Simulation summary

1. Ge2 Sb1 Te5 Ti1 (P3m1), uniaxial [11-20] strain of -3%, laterally clamped: rev-vdW-DF2 magnetic moment 0.10 μB/atom
2. chromium dioxide (Pnma), AFM, alternating (010) planes: r2SCAN magnetic moment 0.00 μB/atom [measured: CrO2 (P42/mnm): saturation moment per atom = 0.677 μB]
3. Co3 Cu5 Ru2 (P-6m2), biaxially strained by +2% in the (10-10) plane, cell otherwise fixed: PBE magnetic moment 0.40 μB/atom
4. Al3 Ca2 Co1 O8 (P21): PBE+U magnetic moment 0.00 μB/atom
5. Sr2YFe3O8 (P4/mmm): r2SCAN magnetic moment 0.00 μB/atom
6. perovskite strontium ferrate(IV): r2SCAN magnetic moment 0.78 μB/atom [measured: saturation moment per atom = 0.7 μB (in a saturating field, 4 K, pulsed-field magnetization along [111])]
7. Fe1 Ni3 (R-3m), uniaxial strain ε = +2% along [11-20]: LDA magnetic moment 1.02 μB/atom [measured: unstrained Fe1 Ni3 (Cu3Au type, Pm-3m): saturation moment per atom = 1.2 μB (ordered, approximate)]
8. Nb4 Se8 V1 (P63/mmc), at p = 8 GPa: r2SCAN+D3(BJ) magnetic moment 0.14 μB/atom
9. monoclinic nickel tungstate, -3% (100) biaxial strain: PBE magnetic moment 0.33 μB/atom
10. Cd1 Mn1 S2 (Cm), uniaxial strain ε = +2.4% along [100]: PBE0 magnetic moment 0.00 μB/atom
11. Ge2 Sb1 Te5 V1 (P3m1), uniaxial strain ε = +1% along [11-20]: rev-vdW-DF2 magnetic moment 0.23 μB/atom
12. Co1 O3 Zr1 (R3c): PBE magnetic moment 0.00 μB/atom
13. Cr2O3 (R-3c): r2SCAN+rVV10 magnetic moment 0.00 μB/atom
14. layered lithium nickel oxide, +2.4% (0001) biaxial strain: PBE magnetic moment 0.25 μB/atom
15. Co3Cu4Al5 (Cmm2): PBEsol magnetic moment 0.18 μB/atom
16. Co1 Fe6 Pt1 (P4/mmm), +3% (110) biaxial strain: MS2 magnetic moment 2.35 μB/atom